First-principles data

| Crystal | Symmetry | System | Method | Remark | Result | measured |
|---|---|---|---|---|---|---|
| alpha-NaMnO2 | C2/m | - | r²SCAN+U and HSE06 | - | electronic permittivity 3.88; ionic permittivity 6.49; refractive index 1.97; birefringence 0.524; reflectance below the gap 0.106; electronic polarisability 5.04 Å³ per formula unit | - |
| AgZn3GaS5 | P1 | electrons | r²SCAN + SOC | - | highest power factor over relaxation time (300 K) 1.8 ×10¹⁰ W/(m K² s); highest power factor over relaxation time (600 K) 4.9 ×10¹⁰ W/(m K² s); highest power factor over relaxation time (900 K) 8.6 ×10¹⁰ W/(m K² s) | - |
| ZrTe<sub>3</sub> | P2<sub>1</sub>/m, #11 | - | PBEsol + SOC | - | plasma energy 3.7 eV; root mean square Fermi speed 0.72 ×10⁶ m/s; coupling weighted logarithmic mean phonon energy 11 meV; coupling weighted root mean square phonon energy 14 meV; lambda times mean square phonon energy 69 meV²; phonon energy below which half of lambda lies 11 meV | - |
| LiSrBi | Pnma, #62 | at T = 300 K | r²SCAN+rVV10 | - | lattice thermal conductivity within one 100 nm grain (a) 2.0 W/(m K); lattice thermal conductivity within one 100 nm grain (b) 2.4 W/(m K); lattice thermal conductivity within one 100 nm grain (c) 1.5 W/(m K) | - |
| Ga<sub>7</sub>AlSb<sub>8</sub> | F-43m, #216 | - | r²SCAN + SOC | The undoped crystal's own electrons and holes change the coefficient by 10 μV/K or more up to 10¹⁸ per cm³ at 600 K and up to 10¹⁹ at 900 K, and the second set's often at heavier doping and lower temperature too. Those values, of which some even have their sign reversed, hang on the gap, and on giving electrons and holes the same relaxation time. r2SCAN usually makes a gap too narrow. HSE06 gives these bands a gap of 0.76 eV | undoped Seebeck coefficient with scattering by density of states (300 K) -598 μV/K; undoped Seebeck coefficient with scattering by density of states (600 K) -298 μV/K; undoped Seebeck coefficient with scattering by density of states (900 K) -199 μV/K | - |
| Ba<sub>3</sub>InS<sub>4</sub>Cl | I4/mcm, #140 | - | r²SCAN+rVV10 | - | volume 27.9 Å³/atom | volume = 27.93 Å³/atom (296 K, diffraction) |
| In5Bi3 | I4/mcm | - | PBEsol + SOC | - | highest phonon energy 13 meV | - |
| ReTeS | F-43m | - | DFT (r2SCAN) | - | mean phonon frequency (Re) 177 cm-1; mean phonon frequency (Te) 133 cm-1; mean phonon frequency (S) 332 cm-1 | - |
| Mg<sub>2</sub>Ti<sub>3</sub>O<sub>8</sub> | P6<sub>3</sub>mc, #186 | - | DFT (r2SCAN) | - | bulk modulus 144 GPa | - |
| Cd4Te3Se | R3m | - | r²SCAN+rVV10 | - | mean on site force constant (Cd) 80 N/m; mean on site force constant (Te) 109 N/m; mean on site force constant (Se) 96 N/m | - |
| CaCu4In | F-43m | - | DFT (r2SCAN) | - | resistivity rise at 300 K 0.36 % per K; resistivity at 77 K 2.5 μΩ cm; resistivity of 8nm wire along best of three axes at 300 K 28 μΩ cm; current weighted mean free path at 300 K 9.2 nm; Drude lifetime at 300 K 13 fs; electronic thermal conductivity by Wiedemann Franz at 300 K 51 W/(m K) | - |
| orthorhombic Sb2Se3 | Pnma | electrons | r²SCAN + SOC | The undoped crystal's own electrons and holes change the coefficient by 10 μV/K or more up to 10¹⁸ per cm³ at 900 K, and the second set's often at heavier doping and lower temperature too. Those values hang on the gap, and on giving electrons and holes the same relaxation time. r2SCAN usually makes a gap too narrow. HSE06 gives these bands a gap of 1.31 eV | highest power factor over relaxation time (300 K) 12 ×10¹⁰ W/(m K² s); highest power factor over relaxation time (600 K) 23 ×10¹⁰ W/(m K² s); highest power factor over relaxation time (900 K) 33 ×10¹⁰ W/(m K² s) | - |
| WMoTe4 | Cmm2 | - | r²SCAN and r²SCAN+rVV10 | signs depend on the cell's orientation | electrons' part of the Pockels coefficient (r23) 0.48 pm/V; electrons' part of the Pockels coefficient (r33) 0.10 pm/V; electrons' part of the Pockels coefficient (r42) 0.20 pm/V; electrons' part of the Pockels coefficient (r13) -0.08 pm/V; electrons' part of the Pockels coefficient (r51) -0.08 pm/V | - |
| Mg<sub>5</sub>MnS<sub>6</sub> | C2/m, #12 | - | r²SCAN and HSE06 | - | electronic permittivity 5.24; ionic permittivity 10.7; refractive index 2.29; birefringence 0.002; reflectance below the gap 0.154; electronic polarisability 29.5 Å³ per formula unit | - |
| farringtonite (Mg<sub>3</sub>(PO<sub>4</sub>)<sub>2</sub>) | - | holes | r²SCAN + SOC | The holes are so heavy that they may hop rather than move in bands, which the calculation assumes | Seebeck coefficient at 600 K (doping 1e+18 per cm³) 837 μV/K; Seebeck coefficient at 600 K (doping 1e+19 per cm³) 638 μV/K; Seebeck coefficient at 600 K (doping 1e+20 per cm³) 440 μV/K; Seebeck coefficient at 600 K (doping 1e+21 per cm³) 242 μV/K | - |
| stannite Cu<sub>2</sub>ZnGeSe<sub>4</sub> | - | - | DFT (r2SCAN) | - | vibrational free energy (50 K) 27 meV/atom; vibrational free energy (100 K) 23 meV/atom; vibrational free energy (200 K) 1 meV/atom; vibrational free energy (298 K) -32 meV/atom; vibrational free energy (600 K) -176 meV/atom; vibrational free energy (1000 K) -427 meV/atom | - |